We ran DFT (LDA) on Li2TaNbO6 (R-3) and found that its electron effective mass m* is 0.62 m0.
When h-TiAl2 (sheared by +3.6% between the [010] and [100] axes) is calculated with DFT (r2SCAN), the average nearest-neighbour interatomic distance is 2.684 Å, the shortest Al–neighbor distance in the first coordination shell is 2.661 Å and the maximum first-shell bond length around aluminum is 2.907 Å.
When Ta2NbPN2 (Pm) is calculated with SevenNet-l3i5 (machine-learned potential), the formation enthalpy is -0.88 eV atom⁻¹.
When LiCaTl2 (F-43m) is calculated with DFT-PBEsol, the formation enthalpy is -0.25 eV atom⁻¹.
We ran DFT (LDA) on TiAsCl (P3m1) (remark: without LO-TO splitting) and found that its highest phonon wavenumber at q = 0 (without LO–TO splitting) is 326 1/cm.
When Ge9Sn (R3m) is calculated with GFN1-xTB (tight binding), the atomic volume is 25.1 Å³ per atom.
We ran GW (G0W0@PBE) on NaTaN2 (R-3m) and found that its calculated lowest direct bandgap is 2.718 eV.
We ran HSE06@PBE on Rb2AgTaS4 (Fddd) (on the lattice of Cs2AgTaS4) and found that its calculated lowest direct bandgap is 3.684 eV.
As measured, Ga2O3 (α, R-3c) has a density of 6.44 g/cm³ (X-ray density). When CaIrO3-type Ga2O3 (Cmcm) is calculated with DFT-PBEsol, the density is 6.715 g/cc, the average nearest-neighbour interatomic distance is 1.961 Å, the unit cell dimension a is 2.794 Å, the lattice parameter b is 9.288 Å, the c is 7.146 Å and the shortest Ga–X distance (X any atom) is 1.948 Å.
We ran PET-OMat-S (machine-learned potential) on MoPtSi (F-43m) and found that its lowest zone-centre optic mode frequency (negative when imaginary) is 188.7 1/cm.
We ran DFT (r2SCAN) on TiVC2 (R-3m) and found that its unit cell dimension a is 2.992 Å, its c is 14.70 Å, its density is 5.370 g/cc, its average nearest-neighbour interatomic distance is 2.105 Å, its shortest Ti–neighbor distance in the first coordination shell is 2.145 Å and its maximum first-shell bond length around titanium is 2.145 Å.
Measurements on FeCo (Pm-3m) find a volume of 11.66 Å³/atom (diffraction). We ran SevenNet-l3i5 (machine-learned potential) on FeCo (R-3m) and found that its atomic volume is 11.0 Å³ per atom.
When hexagonal WC is calculated with DFT-PBEsol, the density of states within about 0.2 eV of the Fermi energy is 0.146 states/eV per atom, the direction-averaged Drude plasma frequency is 3.352 eV, the Drude plasma frequency for light polarized in the basal plane is 3.368 eV, the bare c-axis plasma frequency ωp,c is 3.320 eV, the direction-averaged resistivity scaling figure of merit (ρ0λ) is 24.52 10⁻¹⁶ Ω m² and the ρ0λ within the basal plane is 23.46 10⁻¹⁶ Ω m².
When wurtzite CdO (P63mc) is calculated with DFT-PBEsol (remark: doubtful), the modulus of rigidity (Hill average) is 16.05 GPa, the isotropic Young's modulus in the Voigt–Reuss–Hill (VRH) scheme is 45.77 GPa, the single-crystal elastic constant C11 is 136.6 GPa, the single-crystal elastic constant C12 is 105.6 GPa, the single-crystal elastic constant C13 is 90.71 GPa and the single-crystal elastic constant C33 is 103.7 GPa.
When Fe2CoNi (P2/m) is calculated with EAM (force field), the modulus of rigidity (Hill average) is 47.06 GPa, the isotropic Young's modulus in the Voigt–Reuss–Hill (VRH) scheme is 127.7 GPa, the Poisson's ratio (Voigt–Reuss–Hill average) is 0.356, the isotropic aggregate VP is 4.994 km/s, the aggregate shear-wave velocity VS is 2.359 km/s and the θD from elastic constants is 352.6 K.
We ran DFT (r2SCAN) on InGaNSb (P3m1) (lattice fixed to that of InAlNSb) and found that its calculated E_gap is 0.00 eV.
In the lab, BN (P-6m2) shows a = 2.504, c = 6.674 Å (α-BN, graphite type). In the lab, BN (cubic, F-43m) shows a density of 3.48 g/cm³ (theoretical full density). When BN (P-6m2) is calculated with rVV10, the density is 2.268 g/cc, the average nearest-neighbour interatomic distance is 1.453 Å, the unit cell dimension a is 2.516 Å and the shortest B–X distance (X any atom) is 1.453 Å.
When an isolated sheet of SnPt3Se8 is calculated with hybrid DFT (HSE06), the calculated lowest direct bandgap is 2.021 eV.
In the lab, unstrained SiC (cubic, F-43m) shows a smallest direct gap of 6.0 eV (300 K). We ran AM05 on SiC (R-3m) (under uniaxial strain of -1.6% in the [11-20] direction) (remark: doubtful: the gap is so narrow that the bands may be crossed or inverted) and found that its calculated lowest direct bandgap is 1.560 eV.
We ran DFT (r2SCAN) on InGaAlP3 (P3m1) and found that its atomic volume is 22.1 Å³ per atom.
In the lab, unstrained C (diamond, Fd-3m) shows a highest zone-centre phonon of 1332 cm⁻¹ (single crystal, Raman). We ran PBEsol+D3(BJ) on cubic diamond (C) (biaxial ε∥ = +1%, (110) plane) (remark: without LO-TO splitting) and found that its highest phonon wavenumber at q = 0 (without LO–TO splitting) is 1311 1/cm.
When Ga3AlN4 (Pm) is calculated with DFT-PBEsol, the electron effective mass m* is 0.21 m0.
We ran DFT-PBEsol on an isolated sheet of AlCl3 (strained +1% along both in-plane axes) (remark: without LO-TO splitting) and found that its highest phonon wavenumber at q = 0 (without LO–TO splitting) is 493 1/cm.
We ran DFT-PBEsol on BaSrHf2O6 (P4/mmm) and found that its mean clamped-ion dielectric constant is 4.581, its static refractive index n(0) averaged over directions is 2.140 and its refractive index difference ne − no is 0.001.